DFT results

Co2NiIr (P2/m) / r²SCAN / volume per atom 11.8 Å³/atom
EuNiH3 (Pm-3m) / r²SCAN / volume per atom 9.4 Å³/atom
CaScIn2 (P4/mmm) / r²SCAN / volume per atom 25.1 Å³/atom
Ca2GaVO6 (P2_1/c) / r²SCAN / volume per atom 10.7 Å³/atom
NaSrCrO4 (P2_1/m) / r2SCAN+U / volume per atom 14.7 Å³/atom
TiPd4Sn (C2/m) / r²SCAN / volume per atom 15.7 Å³/atom
TlFeCl4 (P2_1/m) / r2SCAN+U+rVV10 / volume per atom 30.3 Å³/atom
CoBiSb (Pmn21) / r²SCAN / volume per atom 21.5 Å³/atom
CaAu2Ga4 (Pnma) / r²SCAN / volume per atom 18.7 Å³/atom
K2NaIrH6 (Fm-3m) / r²SCAN / volume per atom 12.9 Å³/atom
Y6AlS3 (P21/m) / r2SCAN+rVV10 / volume per atom 24.9 Å³/atom
Ba3In3Al (C2/m) / r²SCAN / volume per atom 36.8 Å³/atom
Ta2VW (Fm-3m) / r²SCAN / volume per atom 16.6 Å³/atom
CaNiZn (C2/m) / r²SCAN / volume per atom 19.4 Å³/atom
Ac3CuMn2O9 (P-3m1) / r2SCAN+U / volume per atom 12.3 Å³/atom
OsBe4Si (F-43m) / r²SCAN / volume per atom 9.0 Å³/atom
RbTlIn2Br4 (P2/m) / r2SCAN+rVV10 / volume per atom 36.7 Å³/atom
YbY2RhPd2Pb3 (Amm2) / r²SCAN / volume per atom 22.3 Å³/atom
La4Co (I41/amd) / r²SCAN / volume per atom 32.9 Å³/atom
Cs5RbF6 (C2/m) / r²SCAN / volume per atom 26.3 Å³/atom
LiPaSn2S5 (Cmc2_1) / r2SCAN+rVV10 / volume per atom 24.4 Å³/atom
WMnNi14 (P4/mmm) / r²SCAN / volume per atom 11.0 Å³/atom
ScZnAl2 (P4/mmm) / r²SCAN / volume per atom 16.8 Å³/atom
DyNiC2 (Amm2) / r²SCAN / volume per atom 12.0 Å³/atom [expt.: volume 12.00 Å³/atom (diffraction)]